Computed values

* PdScO2 (No. 194): r2SCAN+rVV10 formation energy -2.47 eV atom⁻¹
* Ba9HfSn8O27 (No. 148): r²SCAN volume 14.2 Å³/atom
* RbSeO2F (P212121): r²SCAN ρ_calc 3.78 g/cm³, formation energy ΔE_cp relative to the most competing phases 11 meV/atom, energy of cohesion 3.61 eV atom⁻¹
* TlMo3Te3 (No. 176): r2SCAN+rVV10 volume 25.8 Å³/atom; vs measured: volume = 25.20 Å³/atom (diffraction)
* YSBr (Pnma): r²SCAN ρ_calc 4.32 g/cm³, formation energy ΔE_cp relative to the most competing phases 53 meV/atom, energy of cohesion 5.06 eV atom⁻¹; vs measured: YSBr (FeOCl type, Pmmn): density = 3.79 g/cm³ (X-ray density)
* Ge2Sb2TeSe2S2 (No. 164): optB86b-vdW calculated band gap E_g 0.67 eV
* NiNbTe2 (Pmna): r2SCAN+rVV10 formation energy -0.49 eV atom⁻¹
* Te2Se (C2): r2SCAN+rVV10 ρ_calc 5.91 g/cm³, formation energy ΔE_cp relative to the most competing phases -11 meV/atom, energy of cohesion 2.57 eV atom⁻¹
* CuScSeS (No. 12): HSE calculated band gap E_g 1.68 eV
* NiGeSe (No. 29): r2SCAN+rVV10 volume 16.1 Å³/atom
* BaSr2SiO (No. 74): r²SCAN ρ_calc 4.30 g/cm³, formation energy ΔE_cp relative to the most competing phases 49 meV/atom, energy of cohesion 4.05 eV atom⁻¹
* Sn3SeS2 (No. 40): r2SCAN, of the electrons alone, at long wavelengths refractive index n 3.518, n_max − n_min 0.542
* Zr3SiC2 (P63/mmc): r²SCAN r2SCAN resistivity of a square wire of width 8 nm at 300 K 47.2 μΩ cm
* rock-salt AgBr (Fm-3m): r2SCAN, of the electrons alone, at long wavelengths n_max − n_min 0.000, refractive index n 2.307; vs measured: refractive index = 2.252 (cubic, 293 K)
* NaTlSe (F-43m): r²SCAN electronic contribution to the dielectric constant 9.28, frequency of the lowest-lying optic mode at the zone centre 36 cm-1, ω_max(Γ) with LO–TO splitting 196 cm-1, average polar-mode frequency ⟨ω⟩ 37 cm-1
* CaZrF6 (No. 15), no spin: r²SCAN volume 12.7 Å³/atom
* Cu2MoSe4 (No. 121): r²SCAN largest principal effective mass of holes 6.54 m_0, separation ΔE between the top valence band and the next lower band at the hole band edge 0.02 eV, smallest vertical gap to the next band up among states near the conduction band edge 0.00 eV, smallest energy separation to the next band among states near the valence band maximum 0.00 eV, max(⟨m_e*⟩, ⟨m_h*⟩) 1.98 m_0
* Bi2CdTe4 (No. 166): r²SCAN electronic contribution to the dielectric constant 20.15
* orthorhombic CaCl2 (No. 58), temperature: 300: Boltzmann equation in PET-MAD, on a structure that the potential relaxed and DFT didn't off-diagonal share of the lattice thermal conductivity at 300 K in an MLIP-based BTE calculation 12 %, four-phonon scattering rate normalized to the total rate for heat-carrying phonons at 300 K (BTE with MLP force constants) 24 %, Λ_50 at 300 K (phonon BTE, MLIP) 3.7 nm
* CaZrH6 (No. 200): r²SCAN ρ_calc 3.65 g/cm³, energy of cohesion 3.11 eV atom⁻¹
* Li4SrSi2 (No. 166): r²SCAN formation energy -0.22 eV atom⁻¹
* AuAsTe (Pca21): r²SCAN total magnetic moment per atom 0.00 μB/atom
* PdBe (No. 198): r²SCAN spin polarization of the current (negative for minority spin) 0.0 %, smallest unscreened plasma frequency for any polarisation direction 4.65 eV, maximum plasma frequency over all directions 4.65 eV, resistivity × mean free path (ρλ) 13.3 10⁻¹⁶ Ω m², best-axis ρλ product 13.3 10⁻¹⁶ Ω m², worst-axis ρλ product 13.3 10⁻¹⁶ Ω m²
* hexagonal K2SiF6 (No. 186): r2SCAN, for one domain at 0 K abs(d_33) 0.7 pC/N
* NaLaSe2 (No. 166), temperature: 300: Boltzmann equation in r2SCAN+rVV10 isotropically averaged lattice contribution to the thermal conductivity at 300 K (vdW-corrected r2SCAN) 3.40 W/m-K, minimum over directions of the lattice thermal conductivity κ_l at 300 K from r2SCAN Boltzmann transport 1.62 W/m-K, max/min LTC anisotropy at 300 K (DFT-r2SCAN + BTE) 2.66, mean ratio of phonon line width to phonon frequency at 300 K (DFT-BTE, r2SCAN) 2.0 %, off-diagonal share of the lattice thermal conductivity at 300 K from r2SCAN Boltzmann transport 3 %
* YZnPS (P3m1), temperature: 300: Boltzmann equation in r2SCAN κ_l,avg at T = 300 K (r²SCAN) 8.3 W/m-K, minimum over directions of the lattice thermal conductivity κ_l at 300 K from r2SCAN Boltzmann transport 7.53 W/m-K, max/min LTC anisotropy at 300 K (DFT-r2SCAN + BTE) 1.14, mean ratio of phonon line width to phonon frequency at 300 K (DFT-BTE, r2SCAN) 1.8 %, off-diagonal share of the lattice thermal conductivity at 300 K from r2SCAN Boltzmann transport 1 %
* ThSnCl8 (No. 5): r2SCAN+rVV10 calculated lowest direct bandgap 2.18 eV
* MgBeBr4 (Cmcm): r²SCAN electronic contribution to the dielectric constant 3.36, wavenumber of the softest optical phonon 57 cm-1, ω_max(Γ) with LO–TO splitting 617 cm-1, combined spectral width of the hyperbolic regions 263 cm-1
* Li2SbAs (No. 19): r²SCAN total magnetic moment per atom 0.00 μB/atom
* K3BN2 (No. 136): r2SCAN+rVV10 formation energy ΔE_cp relative to the most competing phases 43 meV/atom
* ZnSiSb2 (I-42d): r²SCAN volume 27.4 Å³/atom
* SrBeF4 (P21/c): r²SCAN ε_∞ (r2SCAN) 2.10